- Ag2Au3Zn [P4/mmm], on the lattice of Ag2Pd3Zn: HISS+SOC density of states within about 0.2 eV of the Fermi level 0.233 states/eV per atom
- BaMgCu2 [R3m]: SevenNet-l3i5 (machine-learned potential) shear modulus (Hill average) 14.24 GPa, Young's modulus (Hill average) 37.83 GPa, elastic constant C11 64.99 GPa, elastic constant C12 30.14 GPa, elastic constant C13 20.10 GPa, elastic constant C33 61.28 GPa
- CdZn₅STe₃Se₂ [Cm]: r2SCAN hole mass (harmonic mean over directions) 0.324 m_e, highest zone-centre vibration of the computed cell 298.8 cm⁻¹, energy of mixing from CdZn5SSe5 and CdZn5STe5 in the Cm structure 15.47 meV/atom
- ordered PbS₀.₂₅Se₀.₅Te₀.₂₅ [R3m], under biaxial strain of +1.5% in the (112̄0) plane: HSE06 lowest optical phonon at the zone centre (negative if imaginary) 24.55 cm⁻¹
- Ta2CoRu5 [I4/mmm], at 3 GPa: r2SCAN lattice constant a 5.409 Å, lattice constant c 7.632 Å, density 13.77 g/cm³, mean distance to the nearest neighbour 2.702 Å, shortest distance from Ru to its first shell of neighbours 2.702 Å, longest distance from Ru to its first shell of neighbours 2.705 Å
- BaIr₂BAs [I4mm]: PBEsol elastic constant C33 113.4 GPa, elastic constant C44 42.84 GPa, Drude plasma energy (mean over directions) 2.685 eV, Drude plasma energy (in the basal plane) 2.580 eV, Drude plasma energy (along c) 2.884 eV, resistivity times mean free path, ρλ (mean over directions) 30.82 10⁻¹⁶ Ω m²
- Cu₂CdSiSe₃Te [Cm]: PET-OMat-S (machine-learned potential) lowest optical phonon at the zone centre (negative if imaginary) 40.36 cm⁻¹
- lanthanum aluminum germanide (LaAlGe) [I4₁md]: r2SCAN lattice constant a 4.378 Å, lattice constant c 14.76 Å, density 5.602 g/cm³, mean distance to the nearest neighbour 2.738 Å, mean distance from Al to its 3 nearest neighbours 2.494 Å [lab value: a = 4.334, c = 14.81 Å (LaPtSi-type tetragonal, single crystal, 250 K, single-crystal x-ray diffraction)]
- In₂AlPAs₂ [Cm]: r2SCAN volume 25.6 Å³/atom
- Ta₂WTi [Fm3̄m]: PET-OMat-S (machine-learned potential) lowest optical phonon at the zone centre (negative if imaginary) 114.5 cm⁻¹
- CoNiGa₂Ge₂ [P4̄m2]: LDA (remark: doubtful: it includes the strain energy of another functional's geometry) energy of mixing from CoGaGe and NiGaGe in the P4/nmm structure 6.597 meV/atom
- NaKH2 [R3m]: HSE06 computed band gap 3.82 eV
- Nb₄B₂SnS [P6̄m2]: MACE-MPA-0 (machine-learned potential) lowest optical phonon at the zone centre (negative if imaginary) 72.05 cm⁻¹
- ordered Mg₀.₂Zn₀.₈Se₀.₈Te₀.₂ [Imm2]: WC volume 24.8 Å³/atom
- Mg₂NiO₃ [Immm], uniaxial [100] strain of -1%: HSE06 magnetic moment 0.00 μB/atom
- AlCd [P-6m2], 3 + 3 superlattice: r2SCAN computed band gap 0.00 eV